First-principles data

Q: What does HSE give for Na4Cl3Br [Pm-3m]?
A: The theoretical band-gap energy is 6.21 eV.

Q: What does RPA@r²SCAN give for GaP [P-6m2]?
A: The relative energy vs. the sphalerite-type polymorph is 664.2 meV per atom.

Q: What does GGA-PBEsol give for Ta5TiN6 [Imm2] (remark: without LO-TO splitting)?
A: The ω_max(Γ) is 715 cm-1.

Q: What does HISS+SOC give for Ti6Mn3Al2Tl [Cmmm]?
A: The theoretical band-gap energy is 0.00 eV.

Task: estimate the r²SCAN+SOC result for NaCaIrH6 [F-43m].
Answer: mean atomic volume 10.3 Å³/atom

Task: estimate the PET-OMat-S (machine-learned potential) result for WMoTaC3 [P-6].
Answer: lowest zone-center optical phonon frequency (negative if imaginary) 154.6 cm-1

Q: What does GGA-PBEsol give for GeSi9 [R3m]?
A: The electron effective mass is 0.26 m_0.

Task: estimate the EDIP (force field) result for 27R-SiC [R3m].
Answer: mean atomic volume 10.4 Å³/atom
Experiment gives SiC (R3m) a volume of 10.34 Å³/atom (27-layer polytype, diffraction).

Q: What does MACE-MPA-0 (machine-learned potential) give for Ag2Cu3 [R-3m]?
A: The shear modulus (VRH average) is 35.66 GPa, the Young's modulus (Voigt–Reuss–Hill average) is 94.13 GPa, the elastic constant C11 is 147.3 GPa, the elastic constant C12 is 68.05 GPa, the elastic constant C13 is 53.26 GPa and the elastic constant C33 is 141.6 GPa.

Q: What does r²SCAN+rVV10+SOC give for NaLiZnPbSe4 [Pc]?
A: The electron effective mass is 0.27 m_0.

Q: What does GGA-PBEsol give for CdZn2S2Te [Imm2]?
A: The electron effective mass is 0.11 m_0.

Task: estimate the r²SCAN result for ordered GeSe0.75Te0.25 [Cmmm].
Answer: mean atomic volume 23.3 Å³/atom

Task: estimate the GGA-PBEsol result for Li2O [Fm-3m].
Answer: lowest zone-center optical phonon frequency (negative if imaginary) 450.6 cm-1, κl,avg (300 K) 20.76 W m⁻¹ K⁻¹ and κl,avg (300 K, no isotope scattering) 21.45 W m⁻¹ K⁻¹

Q: What does HSE06+D3(BJ) give for HfV2S3Se3 [P3m1] (in the HfSn2S3Se3 lattice)?
A: The electronic density of states near the Fermi level (within about 0.2 eV) is 0.364 states/eV per atom, the spin polarisation near the Fermi level is 74.91 % and the highest spin magnetic moment among all atomic sites is 1.736 Bohr magnetons.

Q: What does r²SCAN give for TaTi3Sb2P2 [P3m1] (remark: without LO-TO splitting)?
A: The ω_max(Γ) is 415 cm-1.

Task: estimate the optB88-vdW result for Zr8AgAuIn2 [C2/m].
Answer: electronic density of states near the Fermi level (within about 0.4 eV) 0.952 states/eV per atom